Calculated properties

rhombohedral lanthanum ferrite [R-3c]; r²SCAN+U; volume: 12.2 Å³ per atom [experiment: LaFeO3 (Pnma): volume = 12.11 Å³/atom (diffraction)]
Cu2MoTe4 [I-42m]; HSE; computed band gap: 0.90 eV
Sr4SiP4 [P-43n]; r²SCAN+rVV10; bulk modulus: 54 GPa
2H-vanadium diselenide; optB86b-vdW; computed band gap: 0.00 eV
Mg3Ga3N5(0001) surface [R3m]; r²SCAN (remark: may be polar); surface energy: 1.70 J/m²
I-copper tungsten sulfide; r²SCAN; energy of formation: -0.55 eV per atom
Mg2TiSn2Se8 [P212121], (010) surface; r²SCAN; ionization potential: 6.10 eV
La7Sc8ThO24 [Pm]; HSE; net moment: 0.00 μB per atom
GaTi2VO8 [Pc]; HSE; computed band gap: 3.01 eV
MgNi8Pt19Ag8 [P-3m1]; r²SCAN; bulk modulus: 190 GPa
MgMnW3N5 [Cm]; r²SCAN; density: 11.41 g/cm³; energy above competing phases: 72 meV/atom; cohesive energy: 5.99 eV/atom; states at Fermi level: 0.12 per eV per atom
YFe2Ga2B [P4/mmm]; r²SCAN; net moment: 0.00 μB per atom
ZrRhSb [Pnma], (013) surface; r²SCAN; work function: 4.05 eV
V2W8Mo2O35 [P-1]; DD-RSH-CAM with spin-orbit coupling; computed excess of the least direct gap over the band gap by DD-RSH-CAM: 0.22 eV
Pd3AsS5 [P212121]; r²SCAN; density: 5.55 g/cm³; energy above competing phases: 42 meV/atom; cohesive energy: 3.65 eV/atom; states at Fermi level: 0.25 per eV per atom
InAl4N5 [I-4], (312) surface; r²SCAN; surface energy: 2.29 J/m²
Ba6Mg20In3 [R-3m]; r²SCAN; net moment: 0.03 μB per atom
LiGe2SiP3 [Pmc21]; r²SCAN; density: 3.22 g/cm³; energy above competing phases: -1 meV/atom; cohesive energy: 3.74 eV/atom
Cd3Te2Cl2 [Amm2]; r²SCAN+rVV10; energy of formation: -0.82 eV per atom
Y2MgPdO6 [P2_1/c]; HSE; computed band gap: 3.48 eV
ordered Ba0.25Sr0.75Cu3O4 [Immm]; HSE; density: 5.32 g/cm³; energy above competing phases: 4 meV/atom
Sr3Al2P4 [C2/c]; r²SCAN; volume: 24.9 Å³ per atom
TiGeO4 [P2/c], neutral O vacancy; r²SCAN; change of the net moment by a vacancy: 0.00 μB
zinc metaborate [Pc]; r²SCAN+rVV10; bulk modulus: 190 GPa